DFT results

cubic TbH2, (111) biaxial strain, ε = -1.5% | PBEsol (remark: not the ground state) | cell volume per atom: 11.3 Å^3/atom [observed: unstrained TbH2 (Fm-3m): volume = 12.03 Å³/atom (diffraction)]